Simulation summary

crystal, symmetry, case, lab value, theory, calculated band gap [eV]
hexagonal InTe (indium(II) telluride), "P-6m2, #187", "2D form, thickness 1 layer", "InTe (P63/mmc): band gap 1.8 eV (film, 2 layers, scanning tunnelling spectroscopy)", LDA (VWN), 1.4
Al2AsP, P-4m2, -, -, revPBE+D3(BJ), 1.2
wurtzite AlAs, P63mc, "(10-10) surface, 13.9 Å film", bulk AlAs (F-43m): band gap 2.16 eV (298 K), GGA-PBE, 1.5
CaGeN2, I-42d, "(110) surface, 5.7 Å film", -, PBEsol+D3(BJ), 1.8
tetragonal ZrTi2N2O, "I4mm, #107", "(110) surface, 4.4 Å slab", -, r²SCAN, 0.0
sylvite (muriate of potash), -, "(110) surface, 13.3 Å slab", bulk KCl (Fm-3m): band gap 8.7 eV, HSE06@PBE, 5.6
SbBr3, C2/m, "sheet, 2 layers", -, PBE+D3, 2.4
tetragonal LaNbO4 (lanthanum orthoniobate), "I41/a, #88", "(001) surface, 5.7 Å slab", "bulk LaNbO4 (monoclinic fergusonite, C2/c): band gap 4.35 eV (powder, UV-vis diffuse reflectance)", HSE06@PBE, 6.2